{"formula": "ZrHfCrSe", "sg": "Pmma, No. 51", "case": "superlattice, 2/2 stacking", "xc": "PBEsol", "mean atomic volume [Å^3/atom]": 18}
{"formula": "InSb2Se", "case": "two-dimensional (2D) nanosheet", "xc": "HSE03", "calculated energy gap [eV]": 0.0}
{"formula": "orthorhombic silicon disulfide", "sg": "Ibam, No. 72", "xc": "r2SCAN+D3(BJ)", "bulk elastic modulus [GPa]": 17}
{"formula": "Zn4S2TeSe", "sg": "P2221, No. 17", "case": "superlattice, 2/2 stacking", "xc": "r2SCAN", "formation enthalpy [eV per atom]": -0.8}
{"formula": "fluorite-type PtIn2", "xc": "MS-B86bl", "D(E) averaged from about 0.4 eV below to about 0.4 eV above E_F [states/eV per atom]": 0.375}
{"formula": "PbAt2", "case": "two-dimensional (2D) nanosheet, bilayer, 0° twist, At atop Pb", "xc": "TPSS", "conduction band minimum below the vacuum level [eV]": 3.8}
{"formula": "LaBrClI", "sg": "Pm", "case": "3 + 3 superlattice", "xc": "MACE-MPA-0 (machine-learned potential)", "formation enthalpy [eV per atom]": -2.2}
{"formula": "inverse Heusler Fe2CoGe", "xc": "r2SCAN", "net magnetization [μ_B/atom]": 1.5, "observed": "saturation moment per atom = 1.25 μB (polycrystal, 5 K, SQUID magnetometry at 5 T)"}
{"formula": "Cr3Si-type Ta3Pt", "xc": "PET-MAD-S 1.6 (machine-learned potential)", "modulus of rigidity (Hill average) [GPa]": 36.21, "VRH Young's modulus [GPa]": 101.9, "single-crystal elastic constant C11 [GPa]": 316.2, "single-crystal elastic constant C12 [GPa]": 115.0, "single-crystal elastic constant C44 [GPa]": 15.23, "largest normal-mode wavenumber at the simulation cell's Brillouin-zone center [cm-1]": 254.8}
{"formula": "MgAsP", "sg": "C222, No. 21", "case": "superlattice, 2/2 stacking", "xc": "HSE06", "calculated energy gap [eV]": 1.8}
{"formula": "WC-type MoN", "sg": "P-6m2", "xc": "r2SCAN", "D(E) averaged from about 0.4 eV below to about 0.4 eV above E_F [states/eV per atom]": 0.549}
{"formula": "L10 CoNi", "case": "superlattice, 1/1 stacking", "xc": "TM", "D(E) averaged from about 0.4 eV below to about 0.4 eV above E_F [states/eV per atom]": 0.943, "spin polarization near the Fermi level [%]": -68.98, "maximum site-projected spin moment [Bohr magnetons]": 1.767, "observed": "CoNi (Fm-3m): ordered moment = 1.8 μB (for Co, neutron diffraction)"}